{"compound": "IrSbTe", "space_group": "P213", "system": "Si substituting for Sb, 1 in 8", "method": "v2-sregTM", "calculated widest gap near the Fermi level [eV]": 0.665, "calculated gap between filled and empty levels [eV]": 0.000}
{"compound": "beta-Ge3N4", "space_group": "P6_3/m, hexagonal", "method": "DD-r2SCANH", "calculated widest gap near the Fermi level [eV]": 4.280, "calculated gap between filled and empty levels [eV]": 4.280}
{"compound": "SrGe2I6", "system": "freestanding sheet", "method": "HSE12s", "calculated widest gap near the Fermi level [eV]": 3.018, "calculated gap between filled and empty levels [eV]": 3.018}
{"compound": "B4 MgSe", "system": "Bi_Se center, 1/36 substitution", "method": "hybrid DFT (HSE06)", "calculated widest gap near the Fermi level [eV]": 1.374, "net spin moment of the cell [μB]": 1, "largest spin moment on one atom [μB]": 0.346, "experiment": "undoped MgSe (zinc blende, F-43m): band gap = 4.05 eV (300 K)"}
{"compound": "monoclinic ordered In0.375Ga0.375Al0.25P", "space_group": "Pm, monoclinic", "method": "hybrid DFT (HSE06)", "calculated widest gap near the Fermi level [eV]": 1.889, "calculated gap between filled and empty levels [eV]": 1.889}
{"compound": "tetragonal Pb3O4", "method": "r2SCAN+rVV10", "calculated widest gap near the Fermi level [eV]": 1.513, "calculated gap between filled and empty levels [eV]": 1.513, "experiment": "band gap = 2.1 eV (n-type)"}
{"compound": "Rb2Li2ZrTe4", "space_group": "C2", "system": "neutral Zr-on-Li antisite (site 2 of 2), 36-atom cell", "method": "DD-RSH-CAM", "calculated widest gap near the Fermi level [eV]": 1.739, "calculated gap between filled and empty levels [eV]": 1.739, "net spin moment of the cell [μB]": 1, "largest spin moment on one atom [μB]": 0.243}
{"compound": "orthorhombic CaPbSn2O6", "space_group": "Amm2, orthorhombic", "system": "Sc_Ca center, 16.7% Sc-doped", "method": "DFT (r2SCAN)", "calculated widest gap near the Fermi level [eV]": 2.280, "calculated gap between filled and empty levels [eV]": 0.000}
{"compound": "rhombohedral RbGdO2", "space_group": "R-3m, rhombohedral", "system": "N_O center, 1/14 substitution", "method": "hybrid DFT (HSE06)", "remark": "doubtful", "calculated widest gap near the Fermi level [eV]": 2.252}
{"compound": "kesterite Cu2ZnGeS4", "space_group": "I-4", "system": "W substituting for Zn, 1 in 4", "method": "hybrid DFT (HSE06)", "calculated widest gap near the Fermi level [eV]": 0.656, "calculated gap between filled and empty levels [eV]": 0.420, "net spin moment of the cell [μB]": 0.000, "largest spin moment on one atom [μB]": 0.000, "experiment": "undoped Cu2ZnGeS4 (I-4): band gap = 2.07 eV (300 K, optical transmission)"}
{"compound": "monoclinic ordered CdSe0.75Te0.25", "space_group": "Pc, monoclinic", "system": "S_Se center (site 1 of 3), 1/12 substitution", "method": "revPBE0", "calculated widest gap near the Fermi level [eV]": 2.192, "calculated gap between filled and empty levels [eV]": 2.192}
{"compound": "trigonal Mg2SiO4", "space_group": "P-3m1, trigonal", "method": "vdW-DF-cx", "calculated widest gap near the Fermi level [eV]": 4.878, "calculated gap between filled and empty levels [eV]": 4.878, "experiment": "Mg2SiO4 (forsterite, Pnma): band gap = 7.8 eV"}
{"compound": "orthorhombic ordered Ba0.75Ca0.25Te", "space_group": "Cmmm, orthorhombic", "system": "I_Te center (next to 5 Ba and 1 Ca), 1/16 substitution", "method": "hybrid DFT (HSE06)", "calculated widest gap near the Fermi level [eV]": 2.263, "calculated gap between filled and empty levels [eV]": 0.000}
{"compound": "monoclinic Rb2Ag2GeS4", "space_group": "C2/c, monoclinic", "method": "hybrid DFT (HSE06)", "calculated widest gap near the Fermi level [eV]": 3.068, "calculated gap between filled and empty levels [eV]": 3.068}
{"compound": "W2SSe2Te", "space_group": "P3m1", "system": "As substituting for Se (site 2 of 2), 1 in 8", "method": "HSE06+D3(BJ)", "calculated widest gap near the Fermi level [eV]": 0.817, "calculated gap between filled and empty levels [eV]": 0.000}
{"compound": "majindeite (Mg2Mo3O8)", "method": "hybrid DFT (HSE06)", "remark": "doubtful: a label or description may not fit the structure that was computed", "calculated widest gap near the Fermi level [eV]": 1.902, "calculated gap between filled and empty levels [eV]": 1.902}